Ag2HgPbS2Te2 (space group Aem2) / r2SCAN (remark: doubtful) / real part of the complex refractive index at 589 nm: 2.651
Sc2GeTe (space group I-42d) / r2SCAN+D3(BJ) / hole effective mass (harmonic mean over directions): 0.911 m_0
bismuth orthoniobate (space group C2/c) / SevenNet-l3i5 (machine-learned potential) / E_f: -2.05 eV atom⁻¹
Zr4Au4AlGa3 (space group P-43m) / r2SCAN (remark: doubtful: two programs disagree under PBEsol) / real part of the complex refractive index at 193 nm: 1.599
Sc2AsTe (space group R-3m) / HSE06 / calculated band gap Eg: 0.00 eV
Ir5InAl4 (space group P4/mmm) / r2SCAN-L / N(E) within ~0.2 eV of EF: 0.245 states/eV per atom
C2H3N (space group P21/c), at 1.5 GPa / rVV10 (remark: without LO-TO splitting) / highest-frequency Γ mode without LO–TO splitting: 3051 cm⁻¹ [lab value: C2H3N (P21/c) at ambient pressure: highest zone-centre phonon 3000 cm⁻¹ (81 K, infrared transmission)]
SrTe3 (space group P-42_1m) / WC / hole effective mass (harmonic mean over directions): 0.681 m_0
Pt2In3 (space group P-3m1) / PET-OMat-S (machine-learned potential) / compression modulus: 101 GPa
corundum-type Mg4Ta2O9 (space group P-3c1), +0.75% biaxial strain parallel to (0001) / r2SCAN / me*: 1.16 m_0
C12H8N2Te4 (space group P-1) / HSE06+D3(BJ) / N(E) within ~0.4 eV of EF: 0.071 states/eV per atom
Co2PtSiGe (space group Amm2), under 6 GPa / r2SCAN / N(E) within ~0.4 eV of EF: 0.462 states/eV per atom / maximum local spin moment: 1.365 μB
Mg3LuTe4 (space group Cmmm) / PBEsol+SOC / N(E) within ~0.2 eV of EF: 0.359 states/eV per atom
Ca2AuO2I (space group R-3m), +0.75% biaxial strain in the (10-10) plane / PBEsol / median ħω of optical transitions: 6.270 eV / total energy per atom referenced to zero strain: 0.623 meV atom⁻¹ / mean in-plane stress σ∥ (positive = tensile): 0.746 GPa
SrLaZnNbO6 (space group P1) / MACE-MPA-0 (machine-learned potential) / compression modulus: 130 GPa
RuSi2 (space group Fm-3m) / rSCAN / volume per atom: 15.0 Å^3/atom
Pb5MgSe3Te3 (space group P3m1) / r2SCAN0 / calculated band gap Eg: 1.58 eV
LaCdPTe (space group R-3m) / WC (remark: doubtful: it includes the strain energy of another functional's geometry) / E_f: -0.82 eV atom⁻¹
tellurium (space group Pm-3m), under 6 GPa / PBEsol / volume per atom: 28.8 Å^3/atom [lab value: Te (P3121) at ambient pressure: volume 33.99 Å³/atom (diffraction)]
Pd3Co2AgIn2 (space group R3m) / r2SCAN / E_f: -0.12 eV atom⁻¹
Mg2Cd2ZnTe5 (space group Imm2) / HSE06 / calculated smallest valence-to-conduction band gap at the same k-point: 2.211 eV / median ħω of optical transitions: 5.399 eV
AgZnGaS3 (space group Cm), +1% biaxial strain parallel to (001) / HSE06 / distance from Zn to its farthest first-shell neighbor: 2.417 Å
BiInF6 (space group R-3) / GAM (remark: doubtful: it relaxed to a cell whose proportions differ from the given one's by over 8%) / me*: 0.70 m_0
lanthanum yttriate (space group Pm-3m) / RS-DDH / calculated smallest valence-to-conduction band gap at the same k-point: 3.638 eV